At the r²SCAN+D3 level, zinc-blende ZnS [No. 216] shows a volume of 19.3 Å³/atom. When ZnS (F-43m) is measured, the volume is 19.78 Å³/atom (diffraction).
At the PBE level, Gd3Ga5O12 [Ia-3d] shows a volume of 12.2 Å³/atom. In the lab, Gd3Ga5O12 (Ia-3d) shows a volume of 11.87 Å³/atom (diffraction).
According to r²SCAN+rVV10, FeTe2O5Br [No. 14] (remark: in its own antiferromagnetic order) has a net magnetic moment of 0.00 μB/atom.
At the PBE level, cubic AlP shows a longitudinal speed of sound of 7.94 km/s, a transverse speed of sound of 4.51 km/s and a Debye temperature of 538 K. Experimentally, it has a Debye temperature of 687 K (300 K).
At the r2SCAN level, Ce3Al [P63/mmc] shows a formation energy of -0.21 eV/atom. As measured, Ce3Al (P63/mmc) has a formation enthalpy of -108 kJ/mol (powder, 300 K, direct isoperibol calorimetry).
At the optB88-vdW level, zincochromite (ZnCr2O4) shows a theoretical band gap of 1.69 eV.
At the PBE0 level, perovskite BaZrS3 shows a formation energy of -2.06 eV/atom.
According to r²SCAN0, layered perovskite Nd2Ti2O7 (remark: 4f levels left out) has a theoretical band gap of 5.68 eV.